Q: What does DFT (r2SCAN) give for aluminum antimonide (AlSb) (space group Pmmn) (remark: doubtful)?
A: The volume per atom is 23.5 Å³ per atom.
Measurements on AlSb (F-43m) find a volume of 28.86 Å³/atom (diffraction).